Simulation summary

Within PET-OMAD-S (machine-learned potential), NbRu₂Al(110) surface (space group P4/mmm) (thickness t = 8.8 Å) is found to have an E_surf of 2.39 J/m2.
Ge₂ScSb₃Se₄Te₄ (space group C222) was studied in PET-OMat-S (machine-learned potential), where its maximum zone-centre vibrational frequency of the computational cell equals 220.4 cm^-1.
PtCuSn2 (space group P-3m1) was studied in LDA, where its lowest zone-centre optic mode frequency (negative when imaginary) equals 99.48 cm^-1.
Within PBE0@PBE, a 2D form of AlGa₃Te₂SeS is found to have a calculated bandgap of 2.81 eV.
Within PBEsol, LiRuIn₂(110) surface (space group Fm3̄m) (thickness t = 4.5 Å) is found to have an E_surf of 1.04 J/m2.
post-perovskite NaMgF₃ was studied in PBEsol+D3(BJ) (remark: doubtful: it includes the strain energy of another functional's geometry), where its formation energy per atom equals -3.25 eV per atom. As measured, NaMgF3 (Pnma) has a formation enthalpy of -1702 kJ/mol (powder, 298 K, precipitation calorimetry).
Within LDA, the (11-20) surface of MgZn2O3 (space group P3m1) (8.0 Å film) is found to have an EA of 4.18 eV.
Within PBE+D3(BJ), CSi₃(112̄0) surface (space group P3m1) (thickness t = 5.1 Å) (remark: doubtful: it includes the strain energy of another functional's geometry) is found to have an E_surf of 1.19 J/m2.
A F_O center (site 7 of 8) in NbWTi₂O₈ (space group Pm) (12.5% F doping) was studied in LDA, where its near-Fermi-level density of states (DOS, window half-width ≈ 0.4 eV) equals 0.484 states/eV per atom.
A 2D form of In₃Sb₃Se₂STe₆ was studied in HSE06, where its calculated bandgap equals 1.03 eV.
Within PBEsol, InGaAsBi(112̄0) surface (space group R3m) (thickness t = 11.0 Å) is found to have an EA of 4.08 eV.
HfZrTi₂O₈(100) surface (space group I4̄m2) (thickness t = 3.4 Å) was studied in PBEsol, where its EA equals 3.80 eV.
Within PBEsol, Ni₂ZnCu (space group Fm3̄m) is found to have a calculated bandgap of 0.00 eV.
Within PBE+D3(BJ), SnMoS₄ (space group Cm) is found to have a length of lattice vector a of 11.44 angstrom, a length of lattice vector b of 3.354 angstrom, a unit-cell edge length c of 6.241 angstrom, a mass density of 4.836 g/cc, a mean NN distance of 2.439 angstrom and an angle β between the conventional lattice vectors a and c of 100.4 °.
WGeSi (space group I4mm) was studied in PBEsol, where its bulk modulus B equals 212 GPa.
A Sb_Te center in W₃MoSe₆Te₂ (space group Pmm2) (sublattice concentration 1/4) was studied in MACE-MPA-0+D3(BJ) (machine-learned potential), where its ΔE_sub equals 0.75 eV.